Simulation summary

Experiment gives GaAl2N3 (alloy, P63mc) a band gap of 4.87 eV (film, optical transmittance and reflectance). We ran PBE0@PBE on monoclinic GaAl2N3 [Cm, #8] and found that its calculated electronic band gap is 5.15 eV. When tetragonal SrAuSi3 [I4mm, #107] is calculated with SevenNet-l3i5 (machine-learned potential), the formation energy per atom is -0.36 eV/atom. When the (001) surface of orthorhombic W2MoSi6 [C222, #21] (19.9 Å film) is calculated with DFT-PBEsol, the vacuum work function is 4.32 eV. When the (11-20) surface of Hg4ZnSe5 [R3m] (4.3 Å film) is calculated with r2SCAN+D3(BJ), the EA is 4.02 eV. When a neutral vacant molybdenum site (Va_Mo) in trigonal ordered W0.5Mo0.5S0.5Se1.5 [P3m1, #156] (under -2% of biaxial strain in the (0001) plane, 24-atom cell, from the pure elements) is calculated with PET-OMat-S+D3(BJ) (machine-learned potential), the defect formation enthalpy ΔHf is 4.67 eV. Measurements on ZrI2 (Pmn21) find a band gap of 0.1 eV (β (WTe2 type), approximate, electrical). When β-zirconium(II) iodide is calculated with HSE06@PBE, the calculated Eg (direct) is 0.705 eV. When a neutral vacant carbon site (Va_C) (site 4 of 6) in trigonal PbSi5C6 [P3m1, #156] (36-atom cell, from the pure elements) is calculated with MACE-MPA-0 (machine-learned potential), the defect formation enthalpy ΔHf is 3.05 eV. When a neutral tantalum interstitial (Ta_i) in hexagonal ordered Ta0.5Nb0.5WSe4 [P-6m2, #187] (36-atom cell) is calculated with PBE+D3(BJ), the maximum host-atom displacement Δr_max is 1.494 Å. We ran DFT-PBEsol on the (11-20) surface of CdZn4Se5 [R3m] (4.0 Å film) and found that its mean nearest-neighbour (NN) spacing is 2.389 Å, its film thickness (nucleus to nucleus) is 2.808 Å and its shortest interatomic distance is 2.364 Å. We ran DFT-PBEsol on the (10-10) surface of PdCrSb2 [P-3m1] (7.1 Å film) and found that its surface energy γ is 0.92 J/m2. We ran DFT (LDA) on a neutral vacant indium site (Va_In) in rhombohedral ordered In0.5Ga0.5S [R3m, #160] (28-atom cell) (remark: doubtful) and found that its total spin magnetic moment of the cell is 0.000 μB and its highest spin magnetic moment among all atomic sites is 0.000 μB. We ran PET-OMat-S (machine-learned potential) on monoclinic ordered NbAs0.25P0.75 [C2, #5] and found that its Hill-averaged shear modulus GH is 99.92 GPa, its aggregate Young's modulus Y (VRH) is 252.5 GPa and its Poisson's ratio (Voigt–Reuss–Hill average) is 0.264.